First-principles data

| Compound | Space group | Theory | Volume [Å^3/atom] | lab value |
|---|---|---|---|---|
| CrSi2 | Fddd | r²SCAN | 11.6 | CrSi2 (P6422): volume = 12.02 Å³/atom (diffraction) |